{"compound": "HfVS4", "system": "sheet", "method": "r2SCAN+rVV10", "workfunction [eV]": 6.2}
{"compound": "monoclinic SnGe3Si2N8", "space_group": "#6", "method": "DFT-LDA", "hole effective mass (harmonic mean over directions) [m_0]": 1.421}
{"compound": "trigonal Sn2Ge3Si3", "space_group": "#156", "method": "GFN1-xTB (tight binding)", "lowest optical phonon frequency at Γ (imaginary shown as negative) [cm⁻¹]": 29.14}
{"compound": "cubic double perovskite Sr2MnMoO6", "method": "PBEsol+U", "maximum spin magnetic moment on a single atom [μB]": 4.494, "measured": "Sr2MnMoO6 (P21/c): ordered moment = 4.17 μB (for Mn, 1.8 K, neutron powder diffraction)"}
{"compound": "tetragonal Sr2HfSnO6", "space_group": "#87", "system": "biaxial ε_∥ = -1%, (001) plane", "method": "GGA-PBEsol", "elastic strain energy [meV per atom]": 2.732, "⟨σ_∥⟩ (tension positive) [GPa]": -3.067}
{"compound": "monoclinic MgZnO2", "space_group": "#8", "system": "biaxial ε_∥ = -1.5%, (001) plane", "method": "DFT-LDA", "calculated lowest direct band-gap energy E_dir [eV]": 2.093, "measured": "MgZnO2 (alloy, P63mc): band gap = 4.5 eV (film)"}
{"compound": "B2 OsZr", "method": "GGA-PBEsol", "V/N [Å3/atom]": 17, "measured": "volume = 17.37 Å³/atom (diffraction)"}
{"compound": "tetragonal La2Mn3AuSi4", "space_group": "#115", "method": "SevenNet-0 (machine-learned potential)", "ΔE_f [eV/atom]": -0.6}
{"compound": "Sb2S3", "space_group": "R-3m", "method": "DFT-LDA", "lowest optical phonon frequency at Γ (imaginary shown as negative) [cm⁻¹]": 63.64}
{"compound": "β-GaSe", "system": "biaxial ε_∥ = +1.6%, (0001) plane", "method": "PET-MAD-S 1.6+D3(BJ) (machine-learned potential)", "lowest optical phonon frequency at Γ (imaginary shown as negative) [cm⁻¹]": 18.99}
{"compound": "SiC", "space_group": "P-6m2", "method": "GFN1-xTB (tight binding)", "near-Fermi-level density of states (DOS, window half-width ≈ 0.2 eV) [states/eV per atom]": 0.405, "mean Fermi velocity ⟨v_F⟩ [10⁵ m/s]": 5.684, "E − E(R3m) [meV per atom]": 1355}
{"compound": "cubic SrTiO3", "system": "[001] axis strained by -3%, remaining dimensions unchanged", "method": "GGA-PBEsol", "lowest optical phonon frequency at Γ (imaginary shown as negative) [cm⁻¹]": -109.7, "mean electronic dielectric constant ε_∞": 6.327, "measured": "unstrained SrTiO3 (perovskite, Pm-3m): electronic permittivity = 5.2"}